| crystal | space group | theory | volume [Å^3/atom] | observed |
|---|---|---|---|---|
| AgCuCdSnSe₄ | I4̄, #82 | HSE06+D3 | 25.2 | - |
| Sr₂ScWO₆ | R3̄, #148 | r2SCAN+U | 12.9 | - |
| MgIrO₄ | P2/c, #13 | GGA-PBEsol | 10.8 | - |
| Y₆TeO₁₂ | R3̄, #148 | r2SCAN+rVV10 | 13.5 | - |
| TaMo₅ | C2/m, #12 | GGA-PBEsol | 15.7 | - |
| pyrite-type MgTe2 | Pa-3 | r2SCAN+rVV10 | 29.2 | volume = 28.89 Å³/atom (diffraction) |
| B20 cobalt monogermanide | - | r²SCAN | 12.1 | - |
| lithium yttrium fluoride | I4₁/a, #88 | r²SCAN | 11.9 | volume = 11.93 Å³/atom (diffraction) |
| CuTaS3 | Pnma | r2SCAN+rVV10 | 19.4 | volume = 19.80 Å³/atom (diffraction) |
| Tb₂NiIr | P2₁/m, #11 | r²SCAN | 20.7 | - |
| rhombohedral perovskite lanthanum gallate | - | r²SCAN | 11.8 | volume = 11.91 Å³/atom (diffraction) |
| Cu6TiMoSe8 | P-42m | r2SCANh | 22.0 | - |
| SbS | P-3m1 | r2SCAN+D4 | 26.0 | - |
| rock-salt thorium monophosphide | - | r²SCAN | 25.2 | volume = 24.69 Å³/atom (diffraction) |
| HfZr₂N₄ | Pnma, #62 | r²SCAN | 12.3 | - |
| La₃₁Ti | Pm3̄m, #221 | r²SCAN | 37.2 | - |
| CaO2 | C2/c | r2SCAN0 | 12.3 | - |
| AcTe | Fm-3m | r2SCAN+rVV10 | 37.2 | - |
| Zn4TeSe3 | P-43m | HSE06+D3 | 23.5 | - |
| Ca₇Zr₄NbO₁₆ | Cm, #8 | r²SCAN | 13.1 | - |
| La7Ag8InO16 | R-3m | B3LYP | 19.5 | - |
| Ag₈Pd(BC₄N₄)₇(CN)₄ | P1, #1 | r²SCAN | 17.8 | - |
| Ca₂MnGe₂O₇ | P4̄2₁m, #113 | HSE06 | 14.2 | - |
| cubic strontium germanate | - | r2SCANh | 10.9 | SrGeO3 (C2/c): volume = 15.91 Å³/atom (293 K, diffraction) |